DFT results

HfWSi (Pnma); DFT (r2SCAN); volume 16 Å³/atom
Ti4Fe3Ir (P4/mmm, no. 123); DFT (PBEsol); volume 13 Å³/atom
ZnIn2GeAs2P2 (Fmm2, no. 42), 1/1 superlattice; DFT (r2SCAN); volume 24 Å³/atom
Y2Co4SiGe (Amm2, no. 38), 1/1 superlattice; DFT (r2SCAN) (remark: doubtful); volume 16 Å³/atom
Y2SnGe (C2/m, no. 12), 4/4 superlattice; hybrid DFT (HSE06); volume 25 Å³/atom
CsCl-type IrAl; DFT (r2SCAN); volume 13 Å³/atom
Hf2Cu2SnSiP2 (P-4m2, no. 115); DFT (PBEsol); volume 16 Å³/atom
Nb5V5Pd2 (Pmmm, no. 47), 1/1 superlattice; AM05; volume 15 Å³/atom
PdTeSe (P3m1), 1 + 1 superlattice; optB88-vdW; volume 24 Å³/atom
BaC2 (C2/m, no. 12); PET-OMat-S+D3(BJ) (machine-learned potential); volume 23 Å³/atom
Pt5Sn (Cmmm, no. 65); DFT (PBEsol); volume 16 Å³/atom
LaYTa2O8 (P2/c, no. 13), 2/2 superlattice; SevenNet-0 (machine-learned potential); volume 13 Å³/atom
hexagonal delafossite ScCuO2; DFT (PBEsol); volume 13 Å³/atom; vs experimental value: volume 12.78 Å³/atom (11 K, diffraction)
Sr2Ag4ZnGe3 (P-4m2); DFT (r2SCAN); volume 22 Å³/atom
NaLiLaBiSe4 (Pm), 2 + 2 superlattice; DFT (r2SCAN); volume 26 Å³/atom
SrCaMgH6 (P-3m1), 2 + 2 superlattice; DFT (r2SCAN); volume 11 Å³/atom